PBE+SOC gives AlInN3Y [No. 156] a theoretical Eg of 1.6 eV. r2SCAN predicts that Al2BaHfO6 [No. 123] (pressure: 1.5 GPa) has a theoretical Eg of 2.5 eV. LAK gives Mg3Zn3S5Se [P3m1] (-1.5% uniaxial strain along [11-20]) a theoretical Eg of 2.8 eV. PBEsol gives C5Ti8 [No. 166] (pressure: 4 GPa) a theoretical Eg of 0.0 eV. HSE06@PBE gives elpasolite Cl6Cs2LiY a theoretical Eg of 6.6 eV. As measured, it has a band gap of 7.5 eV (estimate from optical spectroscopy). vdW-DF-C09 predicts that CSi [No. 194] has a theoretical Eg of 0.0 eV. When CSi (hexagonal, P63mc) is measured, the band gap is 2.86 eV (single crystal). rSCAN gives BCo [No. 62] (pressure: 5 GPa) a theoretical Eg of 0.0 eV. In the lab, BCo (Pnma) at ambient pressure shows a band gap of 0 eV (a metal, no gap). LDA predicts that ZnS [P63/mmc] (remark: doubtful: the gap is so narrow that the bands may be crossed or inverted) has a theoretical Eg of 0.1 eV. In experiments on ZnS (β, zincblende, F-43m), the band gap is 3.84 eV. PBE0@PBE predicts that Li2ZrF6 [P-31m] (-0.5% biaxial strain in the (0001) plane) has a theoretical Eg of 10.4 eV. AM05 predicts that C2Hf2NNb [No. 107] has a theoretical Eg of 0.0 eV. HSE06@PBE gives HfO2 [P42/nmc] a theoretical Eg of 6.5 eV. In experiments on HfO2 (phase not stated), the band gap is 5.8 eV (approximate). PBE gives GaInSc2Se6 [No. 146] a theoretical Eg of 0.3 eV.